Calculated properties

Calculations on Sn3C2Ge [P3m1] with MACE-MPA-0 (machine-learned potential) yield a mean atomic volume of 20.0 Å^3/atom.
Calculations on Hf2PbBaO6 [Cm, No. 8] with PBEsol (remark: doubtful: it relaxed to a cell whose proportions differ from the given one's by over 8%) yield a hole effective mass (harmonic mean over directions) of 1.593 m_e.
Calculations on Zr5CaBa4O15 [Cmmm, No. 65] (-2% [001] uniaxial strain) with PET-OMat-S (machine-learned potential) yield a mean atomic volume of 14.8 Å^3/atom.
With HSE06@PBE, we obtain for ordered W0.25Mo0.75S2 [Pmm2, No. 25] (biaxially strained by +0.75% in the (010) plane) a calculated smallest direct gap of 1.981 eV.
Calculations on CrMoW2C4 [Pmm2, No. 25] (Pmm2-ordered, unlike-pair fraction 22%) with r2SCAN yield a mean atomic volume of 10.0 Å^3/atom.
Calculations on NiRe5 [Cmmm, No. 65] (7.5 GPa) with PBE yield a mean atomic volume of 14.0 Å^3/atom.
With RPBE, we obtain for In2Al7Ni6 [R3, No. 146] (+2.4% [1-100] uniaxial strain) a calculated Eg of 0.00 eV.
Calculations on MoW2NbSe8 [Pmm2, No. 25] (biaxially strained by -0.75% in the (010) plane) with PBE+D3(BJ) yield a longest Mo bond length in the first coordination shell of 2.536 Å and a strain perpendicular to the (010) plane of 0.292 %.
With PBE, we obtain for ordered Hf0.5Zr0.5O2 [P-4m2, No. 115] (biaxially strained by -1.2% in the (100) plane) a c lattice constant of 5.199 Å, a mass density of 8.222 g/cm3, an average nearest-neighbor distance ⟨dNN⟩ of 2.068 Å, a smallest first-neighbour distance of hafnium of 2.058 Å, a longest Hf bond length in the first coordination shell of 2.077 Å and a strain perpendicular to the (100) plane of 0.963 %.
With PBEsol, we obtain for TiMoAlC [P-3m1] (+3% biaxial strain in the (0001) plane) a DOS within ~0.2 eV of EF of 0.290 states/eV per atom, a total energy per atom referenced to zero strain of 23.68 meV/atom and a mean in-plane normal stress in the tension-positive convention of 9.345 GPa.
Calculations on PtSn2S5Se [P3m1, No. 156] (-0.5% [0001] uniaxial strain) with r²SCAN+rVV10 yield a calculated smallest direct gap of 1.587 eV.
With PBE, we obtain for O3-ScNaO2 (biaxially strained by +4.5% in the (0001) plane) a total energy per atom referenced to zero strain of 42.34 meV/atom and a mean in-plane normal stress in the tension-positive convention of 11.90 GPa.
Calculations on Ga3InSe2S2 [P3m1, No. 156] (4 GPa) with PBE+D3(BJ) yield a cell length a of 3.670 Å, a c lattice constant of 15.18 Å, a mass density of 5.123 g/cm3, an average nearest-neighbor distance ⟨dNN⟩ of 2.427 Å, a smallest first-neighbour distance of selenium of 2.437 Å and a longest Se bond length in the first coordination shell of 2.440 Å.
With PET-OMAD-S (machine-learned potential), we obtain for wurtzite CdS [P63mc, No. 186] a relative energy vs. the sphalerite-type polymorph of -1.22 meV/atom.
Calculations on La2CoGeO6 [P4/mmm] with MACE-MPA-0 (machine-learned potential) yield a Voigt–Reuss–Hill shear modulus of 66.83 GPa, a Hill-averaged Young's modulus of 177.7 GPa, an elastic constant C11 of 272.7 GPa, an elastic constant C12 of 118.7 GPa, an elastic constant C13 of 125.5 GPa and an elastic constant C33 of 275.8 GPa.
Calculations on V3AsP [P4/m, No. 83] with PBE yield a net magnetization of 0.13 μ_B/atom.
Calculations on NbV2TiO8 [Pm, No. 6] with PBEsol yield a DOS within ~0.4 eV of EF of 0.321 states/eV per atom, a spin polarisation of the electronic states near the Fermi level of 46.18 % and a maximum spin magnetic moment on a single atom of 0.923 Bohr magnetons.
Calculations on Zn2NBr [P3m1] with PBE+D3(BJ) (remark: doubtful: the gap is so narrow that the bands may be crossed or inverted) yield a calculated smallest direct gap of 0.092 eV. Experimentally, Zn2NBr (Pna21) has a band gap of 3.28 eV.
Calculations on SnMg3Ge2Si2N8 [P1, No. 1] with r2SCAN yield a mass density of 4.426 g/cm3, an average nearest-neighbor distance ⟨dNN⟩ of 1.864 Å, a cell length a of 5.262 Å, a unit-cell parameter b of 5.474 Å, a c lattice constant of 6.583 Å and an average nearest-neighbor distance at the 4-coordinate Sn site of 2.291 Å.
With r2SCAN, we obtain for Hg3Au [Pm-3n, No. 223] (remark: doubtful) a DOS within ~0.2 eV of EF of 0.315 states/eV per atom.
With MACE-MPA-0 (machine-learned potential), we obtain for LuScSi2O7 [C2] (-0.8% biaxial strain in the (010) plane) a total energy per atom referenced to zero strain of 1.290 meV/atom and a mean in-plane normal stress in the tension-positive convention of -2.108 GPa.
Calculations on RhRu2 [Cmcm, No. 63] (biaxially strained by -2% in the (100) plane) with r2SCAN yield a cell length a of 8.241 Å, a unit-cell parameter b of 4.594 Å, a c lattice constant of 4.201 Å, a mass density of 12.74 g/cm3, an average nearest-neighbor distance ⟨dNN⟩ of 2.607 Å and a smallest first-neighbour distance of rhodium of 2.614 Å.
With Stillinger-Weber (force field), we obtain for ordered Cd0.2Zn0.8S [R3m, No. 160] an elastic constant C44 of 25.04 GPa.
Calculations on SnFe3 [P63/mmc, No. 194] (FM state) with BLYP yield a DOS within ~0.2 eV of EF of 0.599 states/eV per atom, a spin polarisation of the electronic states near the Fermi level of 0.65 % and a maximum spin magnetic moment on a single atom of 2.395 Bohr magnetons. In experiments on SnFe3 (D0_19, P63/mmc), the ordered moment is 2.27 μB (for Fe, 77 K).
Calculations on Ni3Pt3Si2 [Pmmm, No. 47] with PET-OMat-S (machine-learned potential) yield a mean atomic volume of 12.9 Å^3/atom.
Calculations on CrWN2 [Pmm2] (+2% uniaxial strain along [010]) with MACE-MPA-0 (machine-learned potential) yield a total energy per atom referenced to zero strain of 5.183 meV/atom and a σ_uniaxial (tensile > 0) of 9.180 GPa.
With LDA, we obtain for AlGaNP [Pmm2, No. 25] (remark: doubtful) a DOS within ~0.2 eV of EF of 0.046 states/eV per atom.
Calculations on WNbS3Se [C2/m, No. 12] (biaxially strained by +0.75% in the (100) plane) with optB88-vdW (remark: doubtful) yield a DOS within ~0.4 eV of EF of 0.465 states/eV per atom.
Calculations on Sn2LaPbO6 [R32, No. 155] with r2SCAN yield a calculated Eg of 0.00 eV.
With WC, we obtain for W2TeO9 [P4/mmm, No. 123] a DOS within ~0.4 eV of EF of 0.183 states/eV per atom.
With PBE, we obtain for TiSiC2 [Pm, No. 6] (remark: doubtful) an electron effective mass m* of 0.83 m_e.
Calculations on MgKP [P4/nmm, No. 129] with PBEsol yield a mean atomic volume of 24.4 Å^3/atom.